{"compound": "ZnSn2Se3", "space_group": "I4/mmm", "method": "r2SCAN meta-GGA", "reflectivity at 589 nm [%]": 48.15, "real refractive index (589 nm)": 4.509, "imaginary refractive index (589 nm)": 2.106, "real refractive index (193 nm)": 1.262, "imaginary refractive index (193 nm)": 1.730}
{"compound": "BeCdHgTe3", "space_group": "P3m1", "method": "r2SCAN meta-GGA", "formation energy from the elements [eV atom⁻¹]": -0.3}
{"compound": "Cu2CdSiSe2Te2", "space_group": "C2", "system": "at the lattice parameters of Cu2CdSiS2Te2", "method": "r2SCAN meta-GGA", "average nearest-neighbor distance ⟨dNN⟩ [Å]": 2.390, "mean distance between the selenium site and the 4 closest atoms [Å]": 2.399}
{"compound": "C4H6N4O3S2", "space_group": "P-1", "system": "P = 2 GPa", "method": "MACE-MPA-0+D3(BJ) (machine-learned potential)", "mean atomic volume [Å³ per atom]": 10, "expt.": "C4H6N4O3S2 (P-1) at ambient pressure: volume 10.81 Å³/atom (100 K, diffraction)"}
{"compound": "ordered Mg0.5Zn0.5Se", "space_group": "P-6m2", "method": "r2SCAN meta-GGA", "mean atomic volume [Å³ per atom]": 24}
{"compound": "Ba4Hf3O10", "space_group": "I4/mmm", "system": "[001] axis strained uniaxially by -3%", "method": "PET-OMAD-S (machine-learned potential)", "mean atomic volume [Å³ per atom]": 15}
{"compound": "MnVSe3", "space_group": "P21/m", "system": "(001) biaxial strain, ε = +2.25%", "method": "r²SCAN+rVV10", "lattice parameter a [Å]": 6.895, "length of lattice vector b [Å]": 3.569, "c-axis lattice parameter [Å]": 9.020, "ρ_calc [g/cm^3]": 5.430, "average nearest-neighbor distance ⟨dNN⟩ [Å]": 2.492, "minimum first-shell distance around Mn [Å]": 2.475}
{"compound": "La2Te2S", "space_group": "R-3m", "system": "(0001) biaxial strain, ε = -3%", "method": "rev-vdW-DF2", "conduction-band effective mass [mₑ]": 0.40}
{"compound": "Sc6TeO12", "space_group": "R-3", "system": "P = 4 GPa", "method": "r2SCAN meta-GGA", "mean atomic volume [Å³ per atom]": 11}
{"compound": "HfZrCu2Ga2", "space_group": "P-6m2", "system": "25% unlike-species pairs, P-6m2 ordering", "method": "rev-vdW-DF2", "calculated electronic band gap [eV]": 0.0}
{"compound": "In2Ga2AsSb3", "space_group": "R-3m", "system": "ε = -2.25% along [0001], all other strain components zero", "method": "HSE06 hybrid DFT", "remark": "doubtful", "average DOS within approximately ±0.2 eV of the Fermi level [states/eV per atom]": 0.432}
{"compound": "CH4N2O", "space_group": "P21212", "system": "at 2 GPa", "method": "r²SCAN+D3(BJ)", "hole conductivity effective mass (directional harmonic mean) [mₑ]": 3.567}
{"compound": "Fe3PdNi12", "space_group": "P4/mmm", "method": "r2SCAN meta-GGA", "second-order elastic constant C13 [GPa]": 166.2, "second-order elastic constant C33 [GPa]": 287.5, "second-order elastic constant C44 [GPa]": 134.3, "highest spin moment of any atom [Bohr magnetons]": 3.211, "Poisson's ratio (Hill)": 0.295, "longitudinal acoustic velocity (polycrystalline average) [km s⁻¹]": 6.087}
{"compound": "Mn5In2Al", "space_group": "I4/mmm", "method": "HSE06 hybrid DFT", "calculated electronic band gap [eV]": 0.0}
{"compound": "Cu3IrIn8", "space_group": "Pm-3m", "system": "P = 1.5 GPa", "method": "mTASK", "calculated electronic band gap [eV]": 0.0}
{"compound": "NbPtS2Se2", "space_group": "Pm", "system": "P = 4 GPa", "method": "r²SCAN+D3(BJ)", "mean atomic volume [Å³ per atom]": 19}